Calculations on CdGa₂Pb₂ (Cmmm) with PBE+D3(BJ) yield a volume of 25.6 A^3/atom.

With PET-OMat-S (machine-learned potential), we obtain for B1 HoAs (-3% (110) biaxial strain) (remark: not the ground state) a volume of 23.3 A^3/atom. Measurements on unstrained HoAs (Fm-3m) find a volume of 24.02 Å³/atom (diffraction).

With PBEsol, we obtain for CdSnHg2Se4 (Pmmm) (-3% biaxial strain in the (001) plane) a volume of 22.8 A^3/atom.

Calculations on orthorhombic LaTaO₄ with CHGNet 0.3.0 (machine-learned potential) yield a volume of 14.1 A^3/atom. In the lab, LaTaO4 (Cmc21) shows a volume of 13.70 Å³/atom (diffraction).

With PBEsol, we obtain for orthorhombic InS (Pnnm) (-2.25% biaxial strain in the (001) plane) a volume of 22.3 A^3/atom. In experiments on unstrained InS (Pnnm), the volume is 23.29 Å³/atom (diffraction).

With PET-OMat-S (machine-learned potential), we obtain for PdPtTe2Se2 (P2/m) a volume of 23.6 A^3/atom.

With r2SCAN, we obtain for BaSrHfZrO6 (F-43m) a volume of 14.4 A^3/atom.

Calculations on SrRuO3 (I4/mcm) (+1% uniaxial strain along [110]) with CHGNet 0.3.0 (machine-learned potential) yield a volume of 12.6 A^3/atom. When unstrained SrRuO3 (Pnma) is measured, the volume is 12.08 Å³/atom (diffraction).

Calculations on CdSnSe2 (P-6m2) (at 1.5 GPa) with LDA yield a volume of 29.8 A^3/atom.

Calculations on Al8BC5 (R-3m) with PBEsol yield a volume of 11.8 A^3/atom.

With PBE, we obtain for Sr2CaGa3Si3H3 (R3) a volume of 18.6 A^3/atom.

Calculations on MnCdB₄H₁₆ (Cmm2) with PBEsol yield a volume of 8.5 A^3/atom.

Calculations on Li3Ga (Fm-3m) (+0.5% uniaxial strain along [111]) with MACE-MPA-0 (machine-learned potential) yield a volume of 16.3 A^3/atom.

With SevenNet-0 (machine-learned potential), we obtain for Ge₂Si₉C (P3m1) (+0.8% (0001) biaxial strain) a volume of 19.5 A^3/atom.

Calculations on NiCu₃ (R3̄m) (+0.5% (0001) biaxial strain) with LDA yield a volume of 10.6 A^3/atom.

With SevenNet-l3i5 (machine-learned potential), we obtain for Sn3GeSi2 (P3m1) (-1% biaxial strain in the (10-10) plane) a volume of 28.0 A^3/atom.

With PBE, we obtain for α-Ge₃N₄ ([0001] axis strained uniaxially by +1%) a volume of 12.8 A^3/atom.

With PBE+D3(BJ), we obtain for CuTlSe2 (I-42d) a volume of 26.0 A^3/atom. Measurements on it find a volume of 24.81 Å³/atom (diffraction).

Calculations on Al2Cu (P-3m1) (+2% biaxial strain in the (0001) plane) with r2SCAN yield a volume of 14.7 A^3/atom. Experimentally, unstrained Al2Cu (I4/mcm) has a volume of 14.96 Å³/atom (diffraction).

With MACE-MPA-0 (machine-learned potential), we obtain for Ga₂B₃P₅ (Imm2) a volume of 14.6 A^3/atom.

Calculations on SnSi4C5 (P3m1) (at 3 GPa) with GFN1-xTB (tight binding) yield a volume of 11.5 A^3/atom.

Calculations on Ni₄GeSi₃ (R3) with PBE yield a volume of 12.0 A^3/atom.

Calculations on NiFe (R3̄m) (-1.6% (0001) biaxial strain) with EAM (force field) yield a volume of 10.4 A^3/atom. Experimentally, unstrained NiFe (P4/mmm) has a volume of 11.49 Å³/atom (diffraction).

Calculations on InGaPAs (R3m) ([112̄0] axis strained uniaxially by +0.75%) with PBE yield a volume of 25.2 A^3/atom.